Simulation summary

Within PET-OMat-S (machine-learned potential), LaLuO3 (P3m1) (+0.8% biaxial strain in the (11-20) plane) is found to have a volume of 14.8 Å³ per atom.

Within HSE06, Nb3Ta2W3 (Immm, #71) is found to have a density of states within about 0.2 eV of the Fermi level of 0.668 states/eV per atom.

ScPdNiGa (F-43m, #216) was studied in PBEsol, where its lowest optical phonon at the zone centre (negative if imaginary) equals 110.7 cm⁻¹.

Within HSE06, V8Cr (I4/mmm, #139) (keeping the Ti8Cr lattice) is found to have a calculated band gap of 0.00 eV.

Ti2NbWC3 (Cm) was studied in PBEsol, where its volume equals 11.4 Å³ per atom.

La2ZnPtO6 (C2/m) was studied in MACE-MPA-0 (machine-learned potential), where its volume equals 13.0 Å³ per atom.

Rb2YBiS4 (P2/m) was studied in PBEsol, where its mean electron effective mass equals 0.39 electron masses.

Hf2VIn (P4/mmm) (+1% biaxial strain in the (001) plane, other dimensions held) was studied in LDA, where its reflectance at 589 nm equals 53.42 %, its refractive index at 589 nm equals 4.365, its extinction coefficient at 589 nm equals 2.949, its refractive index at 193 nm equals 1.215 and its extinction coefficient at 193 nm equals 2.040.

Within HSE06, Ba2MnO3 (P-3m1, #164) is found to have a volume of 17.2 Å³ per atom. Experiment gives Ba2MnO3 (Cc) a volume of 17.88 Å³/atom (diffraction).

Mn4FePtNi4 (P4mm, #99) was studied in optB88-vdW, where its density of states within about 0.2 eV of the Fermi level equals 0.866 states/eV per atom, its spin polarisation near the Fermi level equals -25.36 % and its largest spin moment on one atom equals 3.391 μB.

Mg3As2O8 (Cmce, #64) was studied in r²SCAN, where its volume equals 10.7 Å³ per atom.

Ni3IrPt4 (I4/mmm) was studied in r²SCAN, where its net magnetic moment equals 0.47 μB per atom.

Within HSE06+D3, C18H10Cl2O2S2 (P21/c, #14) is found to have a lattice constant a of 4.769 Å, a lattice constant b of 16.00 Å, a lattice constant c of 10.27 Å, a density of 1.674 g/cm³, a mean distance to the nearest neighbour of 1.264 Å and a β of the conventional cell of 95.11 °. Measurements on it find a = 4.646, b = 15.943, c = 10.191 Å (single crystal, 130 K, single-crystal X-ray diffraction, on the paper's own axes).

Within r²SCAN, BaCaCo2Si2 (P4mm, #99) is found to have a volume of 22.7 Å³ per atom.

Within PET-MAD-S 1.6 (machine-learned potential), CaAgPb2 (P4/nmm, #129) is found to have a bulk modulus of 41 GPa.

Within PBEsol, Mo2N (I41/amd) is found to have a volume of 11.8 Å³ per atom. In the lab, it shows a volume of 11.76 Å³/atom (diffraction).

Within r²SCAN, V2Sn (I4/mmm) is found to have a volume of 15.7 Å³ per atom.

HfZr3Si8 (Pm, #6) was studied in r2SCAN+D3(BJ)-ATM, where its density of states within about 0.4 eV of the Fermi level equals 0.252 states/eV per atom.

Within TASK, CsPo (Pbam, #55) (+2% isotropic strain within the (001) plane) is found to have a hole mass (harmonic mean over directions) of 0.780 m_e.

Within r²SCAN, Fe2CoPt2Ni3 (Pmmm, #47) is found to have a net magnetic moment of 1.42 μB per atom.

AuSnSb (F-43m, #216) was studied in r2SCAN+D3(BJ), where its volume equals 25.7 Å³ per atom.

Within TPSSh, MgMnSe2 (P-4m2, #115) (at 3 gigapascals) is found to have a calculated band gap of 1.84 eV.

Ir4B (R-3m, #166) was studied in PET-OMAD-S (machine-learned potential), where its lowest optical phonon at the zone centre (negative if imaginary) equals 90.75 cm⁻¹.

Pt5PdGe3 (Amm2, #38) was studied in PET-OMat-S (machine-learned potential), where its bulk modulus equals 172 GPa.

Within EAM (force field), WCoPt6 (Fmmm, #69) is found to have a shear modulus (Hill average) of 60.73 GPa, a Young's modulus (Hill average) of 168.9 GPa, a Poisson's ratio (Hill average) of 0.391, a longitudinal speed of sound in a polycrystal of 4.125 km/s, a transverse speed of sound in a polycrystal of 1.748 km/s and an elastic Debye temperature of 239.9 K.

MgZrCo2 (Fm-3m, #225) was studied in PET-OMat-S (machine-learned potential), where its volume equals 14.6 Å³ per atom.

Within PBEsol, Na3CrBr6 (P-31c) is found to have a calculated band gap of 1.67 eV.

Within SG4, MoTi2C (Cmcm, #63) is found to have a volume of 12.8 Å³ per atom.

Within r²SCAN, BaBi2Al2O7 (R32) (-3% uniaxial strain along [0001]) is found to have a calculated band gap of 3.74 eV.

post-perovskite MgGeO3 (Cmcm) (-1% biaxial strain in the (001) plane) was studied in optB88-vdW, where its mean electron effective mass equals 0.30 electron masses.

Within r²SCAN, Ta3Mn8Mg (P3m1) (on the lattice of Ta3Mn8Zn) is found to have a density of states within about 0.4 eV of the Fermi level of 0.859 states/eV per atom, a spin polarisation near the Fermi level of 22.46 % and a largest spin moment on one atom of 1.896 μB.

Within MACE-MPA-0 (machine-learned potential), HfZr2Co9 (R-3m, #166) (+1% isotropic strain within the (0001) plane) is found to have a volume of 13.5 Å³ per atom.